First-principles data

At the B3LYP level, Cd2BiPSe6 (Cmc21, No. 36) shows a theoretical minimum direct band gap of 1.900 eV. At the HSE12 level, fcc Xe (Fm-3m) shows a theoretical minimum direct band gap of 7.762 eV and a mh* (harmonic average over directions) of 1.471 mₑ. Experiment gives Xe (Fm-3m) a band gap of 9.33 eV (limit of the j=3/2 exciton series). At the HSE06 hybrid DFT level, YGaO3 (R3c, No. 161) shows a theoretical minimum direct band gap of 5.698 eV. At the DD-r²SCANH level, Na2LiGaF6 (Fm-3m) shows a theoretical minimum direct band gap of 12.24 eV. At the PBE0 level, TiSn2PtSe8 (P2/m) (on the lattice of ZrSn2PtSe8) shows a theoretical minimum direct band gap of 1.349 eV. According to r2SCAN meta-GGA, ordered Ca3Sn0.5Si0.5O (P4/mmm, No. 123) has a theoretical minimum direct band gap of 0.146 eV. At the r2SCAN meta-GGA level, AlB2P3 (P63mc) shows a theoretical minimum direct band gap of 1.483 eV. At the GW (G0W0 from PBEsol) level, Ba2LaSbO6 (R-3, No. 148) shows a theoretical minimum direct band gap of 5.954 eV. At the GLLB-SC level, Mg3Cd2HgTe6 (Cm, No. 8) shows a theoretical minimum direct band gap of 1.834 eV. At the HSE06 hybrid DFT level, ordered In0.4Al0.6As0.2Sb0.8 (Cm, No. 8) shows a theoretical minimum direct band gap of 1.206 eV. According to GW (G0W0 from r²SCAN), Mg2Hg2Zn3S7 (Cm, No. 8) has a theoretical minimum direct band gap of 2.582 eV. According to r2SCAN meta-GGA, Rb2PbTe2 (Ibam, No. 72) ((001) in-plane biaxial strain of +1.5%, no out-of-plane cell relaxation) has a theoretical minimum direct band gap of 1.857 eV. According to HSE06+D3(BJ), C6H8P2O4 (P21/c, No. 14) has a theoretical minimum direct band gap of 3.760 eV. According to HSE06 hybrid DFT, Pb2Zn4SSe5 (Cm) has a theoretical minimum direct band gap of 2.411 eV. According to GW (G0W0 from r²SCAN), Ba4BiI5 (Immm, No. 71) (under +2.25% shear between [010] and [001]) has a theoretical minimum direct band gap of 2.465 eV. At the r²SCAN+D3(BJ) level, InGa4AlAs6 (Pmm2) (on the lattice of InGa4AlP6) shows a theoretical minimum direct band gap of 1.494 eV. At the HSE06+D3 level, Be2Br3I (Cm) (on the lattice of Be2Cl3I) shows a theoretical minimum direct band gap of 5.979 eV. According to r²SCANh, CaTiF6 (Fm-3m, No. 225) ((001) in-plane biaxial strain of +2%, no out-of-plane cell relaxation) has a theoretical minimum direct band gap of 6.422 eV. According to revPBE0, Ca2GeS4 (P21/m) (+2.4% uniaxial strain along [001]) has a theoretical minimum direct band gap of 4.207 eV. According to HSEsol, SiO2 (Fd-3m) has a theoretical minimum direct band gap of 7.230 eV. Experiment gives SiO2 (P42/mnm) an optical gap of 8.75 eV (single crystal, 290 K, optical absorption threshold). At the HSE06 hybrid DFT level, Sr3MoO6 (P21/c, No. 14) (under 4 GPa) shows a theoretical minimum direct band gap of 3.944 eV. At the HSE06 hybrid DFT level, Pb6CdS7 (I4/mmm, No. 139) ((001) in-plane biaxial strain of +1%, no out-of-plane cell relaxation) shows a theoretical minimum direct band gap of 1.313 eV. According to TASK, Ba2Bi2O5 (Ima2, No. 46) (biaxial ε∥ = -1.5%, (001) plane) has a theoretical minimum direct band gap of 2.694 eV. At the DD-RSH-CAM level, RbLiHgSe2 (I-4m2, No. 119) shows a theoretical minimum direct band gap of 1.879 eV. According to HSE06+D3(BJ), C2H6Se6 (P21/c, No. 14) has a theoretical minimum direct band gap of 1.048 eV and a mh* (harmonic average over directions) of 1.700 mₑ. According to RS-DDH, ordered LiGaSe1.5Te0.5 (C2, No. 5) has a theoretical minimum direct band gap of 3.059 eV. According to r2SCAN meta-GGA, YSc4GaN6 (P2/m, No. 10) (ε_[100] = +1.5%, uniaxial) has a theoretical minimum direct band gap of 0.743 eV. At the r2SCAN meta-GGA level, CaZnAsH (R-3m, No. 166) shows a theoretical minimum direct band gap of 2.217 eV. According to r²SCAN0, BaScLiTe3 (P21/m, No. 11) has a theoretical minimum direct band gap of 2.165 eV. According to TPSS, marcasite FeS2 (Pnnm, No. 58) (ε_[010] = +2.4%, uniaxial) has a theoretical minimum direct band gap of 1.329 eV. At the HSE06 hybrid DFT level, BaSiO3 (Pm-3m, No. 221) (same cell size and shape as SrSiO3) shows a theoretical minimum direct band gap of 4.605 eV and a mh* (harmonic average over directions) of 0.654 mₑ. According to M08-SO, Cu3AgZn2Si2Te8 (C2, No. 5) has a theoretical minimum direct band gap of 2.986 eV.